[GFN1-xTB (tight binding)] Zr2SnPtSe8, nanosheet, uniaxial strain εxx = -1.6%, x ∥ shortest lattice vector (remark: doubtful: the gap is so narrow that the bands may be crossed or inverted): calculated band gap = 0.1 eV
[r²SCAN] B1 aluminum nitride, (111)-plane biaxial strain: -0.8%: lowest optical phonon frequency at Γ (imaginary shown as negative) = 492.1 cm^-1
[GGA-PBE] monoclinic ordered InP0.625As0.375 (space group Pm, no. 6), +2.4% strain applied along the [100] axis: average volume per atom = 28 Å³/atom
[PBE+U] hexagonal Tb3Eu2CuBi3 (space group P63/mcm, no. 193): E_form = -0.7 eV per atom
[GGA-PBEsol] monoclinic ordered Ca0.5Ba0.5O2 (space group P21/c, no. 14): polycrystalline shear modulus in the Voigt-Reuss-Hill approximation = 35.63 GPa, aggregate Young's modulus Y (VRH) = 93.30 GPa, highest phonon frequency at q = 0 for the cell used in the calculation = 931.7 cm^-1, Poisson's ratio (Voigt–Reuss–Hill average) = 0.309, longitudinal sound velocity vl (polycrystalline) = 5.340 km/s, shear sound speed (polycrystalline) = 2.805 km/s
[DFT-LDA] Sn4GeSi7 (space group Cm): average volume per atom = 24 Å³/atom
[DFT-LDA] monoclinic ordered Si0.5Ge2.5N4 (space group Pm, no. 6), (001)-plane biaxial strain: -2.4%: conduction-band effective mass = 0.32 m₀
[GGA-PBE] cubic ordered In0.25Ga0.75Sb (space group P-43m, no. 215), (111)-plane biaxial strain: -2.25%: average volume per atom = 30 Å³/atom
[HSE] ordered Ge0.5Sn0.5Se2, nanosheet, biaxially strained in plane by +0.8%: calculated min. direct gap = 1.077 eV
[GGA-PBE] ScPb2TaO6 (space group Imm2), Pmm2 order with 100% unlike pairs (remark: doubtful: it includes the strain energy of another functional's geometry): relative energy E_rel (reference: Amm2 ordering) = -22.37 meV per atom
[GGA-PBEsol] TiTaHfCo9 (space group P4mm): net spin moment = 0.1 μ_B/atom
[GGA-PBEsol] tetragonal Ga2S2Te (space group I41md, no. 109): average volume per atom = 25 Å³/atom
[GGA-PBEsol] rhombohedral ordered SnS1.75Se0.25 (space group R3m, no. 160), +1.2% strain applied along the [11-20] axis: average volume per atom = 24 Å³/atom
[GGA-PBEsol] monoclinic SnWO5 (space group Pm, no. 6), (001)-plane biaxial strain: -1%: average volume per atom = 13 Å³/atom
[DFT-LDA] triclinic ordered PbS0.5Se0.5 (space group P-1, no. 2) (remark: doubtful: it includes the strain energy of another functional's geometry): E_form = -0.6 eV per atom
[r²SCAN] LaIr5 (space group P6/mmm): density = 17.03 g/cm^3, average nearest-neighbour interatomic distance = 2.727 angstrom, lattice constant a = 5.358 angstrom, lattice parameter c = 4.313 angstrom, mean first-shell distance at the Ir site = 2.662 angstrom; vs expt.: a = 5.399, c = 4.203 Å (diffraction)